Computed values

compound, symmetry, system, functional, remark, volume per atom [Å3/atom], lab value
PdNi3Al4, P4/mmm, -, DFT (PBEsol), -, 12.4, -
Hf3SnO8, "P2/m, No. 10", pressure: 3 GPa, PET-MAD-S 1.6+D3(BJ) (machine-learned potential), -, 12.2, -
InGaN2, "P-4m2, No. 115", -, SevenNet-0 (machine-learned potential), -, 13.8, -
PbHgSeTe, "R3m, No. 160", pressure: 2 GPa, DFT (PBEsol), -, 26.7, -
InGaPAs, "P3m1, No. 156", -, GFN1-xTB (tight binding), -, 24.6, -
CoPdGe2, "P21, No. 4", -, SevenNet-l3i5 (machine-learned potential), -, 14.5, -
C54 TiSi2, Fddd, -, DFT (PBE), -, 14.2, volume 14.14 Å³/atom (diffraction)
ZrSe2, P-3m1, -, PBE+D3(BJ), doubtful, 24.3, -
SrPbTi2O6, "P4mm, No. 99", -, SevenNet-l3i5+D3(BJ) (machine-learned potential), -, 12.3, -
Sn3Ge5, "P3m1, No. 156", under biaxial strain of +0.5% in the (0001) plane, GFN1-xTB (tight binding), -, 27.5, -
BiFeO3, "R3c, No. 161", -, PET-OMat-S (machine-learned potential), not the ground state, 12.9, "volume 12.40 Å³/atom (10 K, diffraction)"
fct PtCo, -, -, DFT (PBEsol), "not the ground state; doubtful: the run may have ended in a false, metastable or unconverged electronic or spin state", 12.9, volume 13.34 Å³/atom (diffraction)
As3Al2B3N8, "Pmm2, No. 25", -, PBE+D3(BJ), -, 11.5, -
La2RuAlO6, "I4/m, No. 87", under biaxial strain of +1% in the (001) plane, SevenNet-0 (machine-learned potential), -, 12.1, -
HfZr3S8, "P1, No. 1", uniaxial [100] strain of -0.8%, CHGNet 0.3.0 (machine-learned potential), -, 20.6, -
Ba2TiNbO6, P4/mmm, at 2.5 GPa, MACE-MPA-0 (machine-learned potential), -, 13.6, -
Li3Al3N2F6, "P-4m2, No. 115", pressure: 8 GPa, PET-OMAD-S (machine-learned potential), -, 8.5, -
Bi4P3Cl3, C2/m, -1.5% biaxial strain in the (001) plane, PBE+D3(BJ), -, 24.7, -
CsNaOs4O12, "I-4m2, No. 119", -, r2SCAN meta-GGA, -, 14.3, -
Cu2AlGaO4, Imm2, -, DFT (PBEsol), -, 10.4, -
ZrGeSb, "P4/nmm, No. 129", -, PET-MAD-S 1.6 (machine-learned potential), -, 21.2, -
CuAu-ordered GaAlAs2, P-4m2, -, CHGNet 0.3.0 (machine-learned potential), -, 23.7, -
AlSn, "P63/mmc, No. 194", -, DFT (PBE), -, 24.2, -
cubic BaZrO3, Pm-3m, -0.8% uniaxial strain along [110], rigid-ion Morse (force field), -, 14.7, unstrained BaZrO3 (Pm-3m): volume 14.73 Å³/atom (diffraction)